{"compound": "WTaTe4", "space_group": "R3m", "method": "r2SCAN+rVV10", "volumetric mass density [g cm⁻³]": 9.131, "average nearest-neighbor distance ⟨dNN⟩ [Å]": 2.758, "unit-cell edge length a [Å]": 3.617, "lattice parameter c [Å]": 42.13, "⟨dNN⟩ (Ta site, 6-fold coordination) [Å]": 2.780}
{"compound": "PdNiBr6", "space_group": "R-3, rhombohedral", "method": "r²SCAN", "remark": "not the ground state", "volumetric mass density [g cm⁻³]": 5.372, "average nearest-neighbor distance ⟨dNN⟩ [Å]": 2.522, "unit-cell edge length a [Å]": 6.347, "lattice parameter c [Å]": 17.13, "⟨dNN⟩ (Br site, 2-fold coordination) [Å]": 2.525}
{"compound": "AuB", "space_group": "I4/mmm, tetragonal", "method": "r²SCAN", "volumetric mass density [g cm⁻³]": 11.97, "average nearest-neighbor distance ⟨dNN⟩ [Å]": 1.958, "unit-cell edge length a [Å]": 4.184, "lattice parameter c [Å]": 6.588, "⟨dNN⟩ (Au site, 4-fold coordination) [Å]": 2.244}
{"compound": "V2IrCu", "space_group": "P4/mmm, tetragonal", "method": "r²SCAN", "volumetric mass density [g cm⁻³]": 11.26, "average nearest-neighbor distance ⟨dNN⟩ [Å]": 2.629, "unit-cell edge length a [Å]": 2.696, "lattice parameter c [Å]": 7.254, "⟨dNN⟩ (Ir site, 12-fold coordination) [Å]": 2.656}
{"compound": "VS", "space_group": "Cm, monoclinic", "observed": "VS (phase not stated): density 4.89 g/cm³ (specific gravity)", "method": "r²SCAN", "volumetric mass density [g cm⁻³]": 4.903, "average nearest-neighbor distance ⟨dNN⟩ [Å]": 2.291, "unit-cell edge length a [Å]": 8.029, "b-axis lattice constant [Å]": 3.101, "lattice parameter c [Å]": 4.645, "β (conventional cell) [deg]": 103.6}
{"compound": "cubic InN", "observed": "density 6.97 g/cm³ (cubic, X-ray), a = 4.98 Å (cubic, 300 K)", "method": "r²SCAN", "volumetric mass density [g cm⁻³]": 6.849, "average nearest-neighbor distance ⟨dNN⟩ [Å]": 2.165, "unit-cell edge length a [Å]": 4.999, "⟨dNN⟩ (In site, 4-fold coordination) [Å]": 2.165}
{"compound": "Y2Zn", "space_group": "I4/mcm", "method": "r²SCAN", "volumetric mass density [g cm⁻³]": 4.972, "average nearest-neighbor distance ⟨dNN⟩ [Å]": 3.090, "unit-cell edge length a [Å]": 7.171, "lattice parameter c [Å]": 6.318, "⟨dNN⟩ (Zn site, 10-fold coordination) [Å]": 3.104}
{"compound": "V3Sn", "space_group": "P4/mmm", "method": "r²SCAN", "volumetric mass density [g cm⁻³]": 7.446, "average nearest-neighbor distance ⟨dNN⟩ [Å]": 2.596, "unit-cell edge length a [Å]": 3.231, "lattice parameter c [Å]": 5.801, "⟨dNN⟩ (Sn site, 14-fold coordination) [Å]": 2.951}
{"compound": "HfW2S2Se4", "space_group": "P3m1, trigonal", "method": "r2SCAN+rVV10", "volumetric mass density [g cm⁻³]": 8.087, "average nearest-neighbor distance ⟨dNN⟩ [Å]": 2.525, "unit-cell edge length a [Å]": 3.458, "lattice parameter c [Å]": 18.36, "⟨dNN⟩ (W site, 6-fold coordination) [Å]": 2.531}
{"compound": "IrPt", "space_group": "P4/nmm, tetragonal", "method": "r²SCAN", "volumetric mass density [g cm⁻³]": 21.68, "average nearest-neighbor distance ⟨dNN⟩ [Å]": 2.703, "unit-cell edge length a [Å]": 2.748, "lattice parameter c [Å]": 7.859, "⟨dNN⟩ (Ir site, 12-fold coordination) [Å]": 2.727}
{"compound": "ordered InSb0.75P0.25", "space_group": "Cm, monoclinic", "method": "r²SCAN", "volumetric mass density [g cm⁻³]": 5.431, "average nearest-neighbor distance ⟨dNN⟩ [Å]": 2.706, "unit-cell edge length a [Å]": 16.77, "b-axis lattice constant [Å]": 4.513, "lattice parameter c [Å]": 7.807, "β (conventional cell) [deg]": 117.7}
{"compound": "Al4PAsSb2", "space_group": "Pmm2, orthorhombic", "method": "HSE", "volumetric mass density [g cm⁻³]": 3.755, "average nearest-neighbor distance ⟨dNN⟩ [Å]": 2.520, "unit-cell edge length a [Å]": 4.154, "b-axis lattice constant [Å]": 4.155, "lattice parameter c [Å]": 11.72, "⟨dNN⟩ (Al site, 4-fold coordination) [Å]": 2.545}
{"compound": "ordered Mg0.125Zn0.875S", "space_group": "P3m1, trigonal", "method": "r²SCAN", "volumetric mass density [g cm⁻³]": 3.838, "average nearest-neighbor distance ⟨dNN⟩ [Å]": 2.340, "unit-cell edge length a [Å]": 7.666, "lattice parameter c [Å]": 6.277, "average distance from S to its 4 nearest neighbors [Å]": 2.350}
{"compound": "MgRh2In", "space_group": "P4/mmm, tetragonal", "method": "r²SCAN", "volumetric mass density [g cm⁻³]": 9.184, "average nearest-neighbor distance ⟨dNN⟩ [Å]": 2.726, "unit-cell edge length a [Å]": 4.437, "lattice parameter c [Å]": 3.169, "⟨dNN⟩ (Rh site, 8-fold coordination) [Å]": 2.726}
{"compound": "BeZnBr4", "space_group": "I222, orthorhombic", "method": "HSE06+D3", "volumetric mass density [g cm⁻³]": 3.572, "average nearest-neighbor distance ⟨dNN⟩ [Å]": 2.236, "unit-cell edge length a [Å]": 5.718, "b-axis lattice constant [Å]": 5.993, "lattice parameter c [Å]": 10.69, "average distance from Br to its 2 nearest neighbors [Å]": 2.311}
{"compound": "CaCu2Zn2B", "space_group": "P4/mmm, tetragonal", "method": "r²SCAN", "volumetric mass density [g cm⁻³]": 5.714, "average nearest-neighbor distance ⟨dNN⟩ [Å]": 2.305, "unit-cell edge length a [Å]": 4.022, "lattice parameter c [Å]": 5.547, "⟨dNN⟩ (Cu site, 2-fold coordination) [Å]": 2.011}
{"compound": "W3V", "space_group": "Cmmm", "method": "r²SCAN", "volumetric mass density [g cm⁻³]": 16.38, "average nearest-neighbor distance ⟨dNN⟩ [Å]": 2.663, "unit-cell edge length a [Å]": 3.128, "b-axis lattice constant [Å]": 4.461, "lattice parameter c [Å]": 8.753, "⟨dNN⟩ (V site, 14-fold coordination) [Å]": 2.862}
{"compound": "KAuCdS2", "space_group": "P2/c, monoclinic", "method": "r²SCAN", "volumetric mass density [g cm⁻³]": 5.229, "average nearest-neighbor distance ⟨dNN⟩ [Å]": 2.556, "unit-cell edge length a [Å]": 7.001, "b-axis lattice constant [Å]": 5.407, "lattice parameter c [Å]": 7.153, "β (conventional cell) [deg]": 104.6}
{"compound": "Ag4Sn2SeS3Te2", "space_group": "P1, triclinic", "method": "r²SCAN", "volumetric mass density [g cm⁻³]": 5.458, "average nearest-neighbor distance ⟨dNN⟩ [Å]": 2.521, "unit-cell edge length a [Å]": 7.158, "b-axis lattice constant [Å]": 7.291, "lattice parameter c [Å]": 7.307, "average distance from Se to its 4 nearest neighbors [Å]": 2.634}
{"compound": "BP", "space_group": "Fm-3m", "observed": "BP (cubic, F-43m): density 2.97 g/cm³", "method": "r²SCAN", "volumetric mass density [g cm⁻³]": 3.442, "average nearest-neighbor distance ⟨dNN⟩ [Å]": 2.160, "unit-cell edge length a [Å]": 4.320, "d_min(B–any atom) [Å]": 2.160}
{"compound": "V4Mn2Ir5Ru", "space_group": "I4/mmm, tetragonal", "method": "GGA-PBEsol", "volumetric mass density [g cm⁻³]": 14.09, "average nearest-neighbor distance ⟨dNN⟩ [Å]": 2.581, "unit-cell edge length a [Å]": 4.368, "lattice parameter c [Å]": 17.00, "average distance from Ru to its 14 nearest neighbors [Å]": 2.781, "average distance from Ir to its 14 nearest neighbors [Å]": 2.774}
{"compound": "MgAg4P2", "space_group": "P42/mnm, tetragonal", "method": "r²SCAN", "volumetric mass density [g cm⁻³]": 6.607, "average nearest-neighbor distance ⟨dNN⟩ [Å]": 2.506, "unit-cell edge length a [Å]": 7.762, "lattice parameter c [Å]": 4.319, "⟨dNN⟩ (Ag site, 9-fold coordination) [Å]": 2.874}
{"compound": "LiSn2I5", "space_group": "C2, monoclinic", "method": "GGA-PBEsol", "volumetric mass density [g cm⁻³]": 4.813, "average nearest-neighbor distance ⟨dNN⟩ [Å]": 2.986, "unit-cell edge length a [Å]": 13.84, "b-axis lattice constant [Å]": 6.251, "lattice parameter c [Å]": 9.721, "β (conventional cell) [deg]": 133.9}
{"compound": "NaLiS", "space_group": "P4/nmm, tetragonal", "observed": "a = 4.026, c = 6.495 Å (anti-PbFCl)", "method": "GGA-PBEsol", "volumetric mass density [g cm⁻³]": 1.991, "average nearest-neighbor distance ⟨dNN⟩ [Å]": 2.563, "unit-cell edge length a [Å]": 3.993, "lattice parameter c [Å]": 6.486, "⟨dNN⟩ (Na site, 14-fold coordination) [Å]": 3.150}
{"compound": "SrMg2O3", "space_group": "Immm", "method": "r²SCAN", "volumetric mass density [g cm⁻³]": 4.177, "average nearest-neighbor distance ⟨dNN⟩ [Å]": 2.122, "unit-cell edge length a [Å]": 3.354, "b-axis lattice constant [Å]": 4.139, "lattice parameter c [Å]": 10.55, "⟨dNN⟩ (Mg site, 5-fold coordination) [Å]": 2.043}
{"compound": "BaAgBi", "space_group": "P63/mmc, hexagonal", "observed": "a = 4.942, c = 9.125 Å (293 K, diffraction)", "method": "r²SCAN", "volumetric mass density [g cm⁻³]": 7.502, "average nearest-neighbor distance ⟨dNN⟩ [Å]": 3.153, "unit-cell edge length a [Å]": 4.982, "lattice parameter c [Å]": 9.356, "⟨dNN⟩ (Ba site, 9-fold coordination) [Å]": 3.707}
{"compound": "H4ZnO2Br2", "space_group": "C2/m, monoclinic", "method": "GGA-PBEsol", "volumetric mass density [g cm⁻³]": 3.219, "average nearest-neighbor distance ⟨dNN⟩ [Å]": 1.390, "unit-cell edge length a [Å]": 9.183, "b-axis lattice constant [Å]": 8.494, "lattice parameter c [Å]": 3.782, "β (conventional cell) [deg]": 114.0}
{"compound": "Se", "space_group": "C2221", "observed": "Se (phase not stated): density 4800 kg/m³, or 4.8 g/cm³ (at STP)", "method": "r2SCAN+D3(BJ)", "volumetric mass density [g cm⁻³]": 4.466, "average nearest-neighbor distance ⟨dNN⟩ [Å]": 2.265, "unit-cell edge length a [Å]": 5.481, "b-axis lattice constant [Å]": 8.532, "lattice parameter c [Å]": 5.024, "first-shell ⟨d⟩ at the Se site [Å]": 2.265}
{"compound": "HfTi2Fe3Al6", "space_group": "Imm2, orthorhombic", "method": "r²SCAN", "volumetric mass density [g cm⁻³]": 6.072, "average nearest-neighbor distance ⟨dNN⟩ [Å]": 2.575, "unit-cell edge length a [Å]": 4.265, "b-axis lattice constant [Å]": 12.79, "lattice parameter c [Å]": 6.051, "average distance from Fe to its 14 nearest neighbors [Å]": 2.789}
{"compound": "In4SnGe3Bi4", "space_group": "Cm, monoclinic", "method": "GGA-PBEsol", "volumetric mass density [g cm⁻³]": 8.787, "average nearest-neighbor distance ⟨dNN⟩ [Å]": 3.078, "unit-cell edge length a [Å]": 9.948, "b-axis lattice constant [Å]": 9.953, "lattice parameter c [Å]": 6.700, "β (conventional cell) [deg]": 111.6}
{"compound": "ordered KI1.5Br0.5", "space_group": "C2/m, monoclinic", "method": "GGA-PBEsol", "volumetric mass density [g cm⁻³]": 3.010, "average nearest-neighbor distance ⟨dNN⟩ [Å]": 3.108, "unit-cell edge length a [Å]": 9.505, "b-axis lattice constant [Å]": 5.197, "lattice parameter c [Å]": 12.77, "β (conventional cell) [deg]": 109.5}
{"compound": "Ca2AuBi", "space_group": "Fm-3m, cubic", "system": "(001) in-plane biaxial strain of -0.75%", "method": "HSE", "volumetric mass density [g cm⁻³]": 7.416, "average nearest-neighbor distance ⟨dNN⟩ [Å]": 3.282, "smallest first-neighbour distance of gold [Å]": 3.282, "longest Au bond length in the first coordination shell [Å]": 3.282, "ε⊥ (normal to the (001) plane) [%]": 0.294}